RbFe2F7 (P4/mmm) was studied in r2SCAN+U, where its mean atomic volume equals 15.4 Å^3/atom. Within r2SCAN+D4, (P2I4)(NH3) (P1) is found to have a mean atomic volume of 27.3 Å^3/atom. VW4C5 (R-3m) was studied in r2SCAN, where its mean atomic volume equals 10.1 Å^3/atom. Within r2SCAN+rVV10, silicon diiodide (SiI2) (P-1) is found to have a mean atomic volume of 38.3 Å^3/atom. Within r2SCAN, TlW2O5N (Ima2) is found to have a mean atomic volume of 15.5 Å^3/atom. Experimentally, PdBr2 (C2/c) has a volume of 27.39 Å³/atom (diffraction). Within r2SCAN+rVV10, palladium bromide (PdBr2) (C2/m) is found to have a mean atomic volume of 26.8 Å^3/atom. Within r2SCAN, BiOsO4 (Cmcm) is found to have a mean atomic volume of 13.2 Å^3/atom. When NaFeS2 (I222) is measured, the volume is 22.84 Å³/atom (diffraction). Within r2SCAN, NaFeS2 (R-3m) is found to have a mean atomic volume of 18.3 Å^3/atom.